monoclinic LaTa3O9 in P2_1/m | HSE06 | volume: 15 Å^3/atom; vs experiment: LaTa3O9 (Pnma): volume = 12.11 Å³/atom (diffraction)
triclinic copper(II) phosphate in P-1 | r2SCAN+U | volume: 11 Å^3/atom; vs experiment: volume = 10.82 Å³/atom (diffraction)
monoclinic Nd5AsS5 in C2/m, (010)-oriented surface | r²SCAN | E_surf: 0.6 J m-2
wurtzite-stannite Li2CdGeS4 | HSE06 | theoretical lowest direct bandgap: 3.47 eV | density: 3.18 g/cm^3 | formation energy ΔEcp relative to the most competing phases: -11 meV/atom; vs experiment: band gap = 3.1 eV (powder, diffuse reflectance)
trigonal CdSb2O6 in P-31m | r2SCAN+rVV10 | modulus of elasticity in shear: 57 GPa | Young modulus: 149 GPa
orthorhombic LiNbN2 in Pnma | r²SCAN | a-axis lattice thermal conductivity at 300 K (r2SCAN, phonon BTE): 7.07 W/(m·K) | b-axis κl at T = 300 K obtained by solving the BTE with the r²SCAN functional: 13.73 W/(m·K) | lattice thermal conductivity κL in the c direction at 300 K from the phonon BTE with the r2SCAN functional: 5.78 W/(m·K) | cutoff MFP giving half of the total lattice thermal conductivity at 300 K by the BTE with the r2SCAN meta-GGA: 28.0 nm | κL (avg., isotopically pure, 300 K, r2SCAN-BTE): 8.92 W/(m·K) | r2SCAN BTE 4ph share of heat-carrying phonon scattering at T = 300 K: 11.6 %
cubic Lu3Au3Bi4 in I-43d, (332)-oriented surface | r²SCAN | E_surf: 0.8 J m-2
monoclinic Ca3PbTi4O12 in Pm, (010)-oriented surface | r2SCAN+rVV10 | E_surf: 1.2 J m-2